Crystal, Space group, Case, measured, Theory, Remark, Result
monoclinic Sn₃Pb₃S₂Te₄, "Pm, #6", "ε_[100] = +0.5%, uniaxial", -, r²SCAN, -, computed smallest direct gap 0.260 eV
cubic LiGaC₄N₄, "P4̄3m, #215", -, -, HSE06, -, computed bandgap 7.92 eV
LaFeO3, R-3c, spins parallel, "LaFeO3 (orthorhombic perovskite, Pnma): ordered moment 3.9 μB (for Fe)", r²SCAN, -, density of electronic states g(E) within roughly 0.4 eV on either side of the Fermi level 0.210 states/eV per atom; spin polarisation near the Fermi level -28.73 %; max. atomic spin moment m_s 4.096 Bohr magnetons
trigonal ScSiTe₃, "P3̄1m, #162", -, -, LDA, -, computed bandgap 0.28 eV
hexagonal ScInS₂ (scandium indium sulfide), "P6₃/mmc, #194", biaxially strained by -0.5% in the (101̄0) plane, -, LDA, -, electron effective mass 0.40 m_0
monoclinic Fe-Co-Mn compound Fe₃CoMn₂, "C2/m, #12", biaxially strained by +0.8% in the (001) plane, -, PBEsol+DMFT, -, largest lasting magnetic moment of any d shell in the paramagnetic regime 0.975 Bohr magnetons; instantaneous d-shell moment (maximum over sites) 2.290 Bohr magnetons; quasiparticle mass renormalization 2.061
trigonal Ti₃S₄Te₂, "P3̄m1, #164", -, -, r2SCAN+D3(BJ), -, theoretical density 4.493 g/cm3; average nearest-neighbor distance 2.493 Å; lattice parameter a 3.510 Å; lattice parameter c 18.26 Å; average distance from the Ti site to the atoms in its nearest-neighbour shell 2.416 Å
TlSe-type InGaSe2, I4/mcm, +2.4% uniaxial strain along [110], -, PBEsol, -, atomic volume 24.8 A^3/atom
C26H26S2, P-1, at 1 GPa, -, r2SCAN+D3(BJ), -, d_max from C to its first coordination shell 1.497 Å; ΔV/V_0 -7.152 %
trigonal Na₂ReF₆ (sodium rhenium fluoride), "P3̄m1, #164", -, -, SevenNet-0+D3(BJ) (machine-learned potential), -, formation energy -2.35 eV per atom
rhombohedral Fe-Co compound Fe₂Co₃, "R3̄m, #166", -, -, r²SCAN, -, lattice parameter a 3.994 Å; lattice parameter c 12.26 Å; theoretical density 8.485 g/cm3; average nearest-neighbor distance 2.433 Å
cubic neon, "Im3̄m, #229", external pressure of 1.5 GPa, "Ne (solid, Fm-3m) at ambient pressure: band gap 21.42 eV (Wannier exciton series limit, exciton absorption spectra)", MGGAC, -, computed bandgap 14.19 eV
ZrTi2C, Cmmm, -, -, r²SCAN, -, computed bandgap 0.00 eV
trigonal titania, "P3₁21, #152", -, TiO2 (phase not stated): band gap 3.2 eV, WC, -, computed bandgap 3.29 eV
simple cubic barium bismuthate, -, external pressure of 1.5 GPa, -, PBEsol, -, computed bandgap 0.00 eV
monoclinic yttria, -, external pressure of 20 GPa, -, r²SCAN, -, harmonic mean of the directional hole effective masses 1.997 m_0; median of the optical transition energies 10.21 eV
orthorhombic Sr₂PdLiAs₂ (strontium palladium lithium arsenide), "Amm2, #38", -, -, r²SCAN, -, density of electronic states g(E) within roughly 0.4 eV on either side of the Fermi level 0.477 states/eV per atom
C10H22, P-1, at 2 GPa, "C10H22 (P-1) at ambient pressure: volume 7.93 Å³/atom (150 K, diffraction)", r2SCAN+D3(BJ), -, atomic volume 6.4 A^3/atom
FeNi5, P4/mmm, +1% biaxial strain in the (001) plane, -, r²SCAN, -, density of electronic states g(E) within roughly 0.2 eV on either side of the Fermi level 0.964 states/eV per atom; spin polarisation near the Fermi level -69.61 %; max. atomic spin moment m_s 2.891 Bohr magnetons
rhombohedral Pd-Cd compound Pd₄Cd₃, "R3̄, #148", -, -, r²SCAN, doubtful: the cell is unstable against strain in DFT, C11 200.6 GPa; C12 109.2 GPa; C13 84.58 GPa; C33 232.0 GPa; C44 15.57 GPa
orthorhombic TaNb₂Si₆ (tantalum niobium silicide), "I2₁2₁2₁, #24", "ordered, space group I212121, 33% unlike pairs", -, HSE06, -, computed bandgap 0.00 eV
trigonal MoCl₆ (molybdenum chloride), "P3̄1m, #162", -, -, rev-vdW-DF2, -, electron effective mass 0.88 m_0
Ba4Ga3Si, Pmm2, -, -, PBEsol, -, density of electronic states g(E) within roughly 0.2 eV on either side of the Fermi level 1.063 states/eV per atom
tetragonal Ta-Ir-Ga compound TaIr₃Ga₂, "P4/mmm, #123", external pressure of 5 GPa, -, SevenNet-l3i5 (machine-learned potential), -, K_0 235 GPa